GeSiO4 (Cmmm, no. 65) (at the lattice parameters of SnSiO4) was studied in r²SCAN, where its computed band gap equals 1.96 eV.
UBi2 (Pnma) was studied in HSE06, where its computed band gap equals 0.00 eV. As measured, UBi2 (P4/nmm) has a band gap of 0 eV (a metal, no gap).
Within PBEsol+DMFT, intermetallic FeIr3 (P63/mmc, no. 194) (remark: not the ground state) is found to have a computed band gap of 0.00 eV.
XeF2 (I4/mmm) was studied in r²SCAN, where its computed band gap equals 3.60 eV.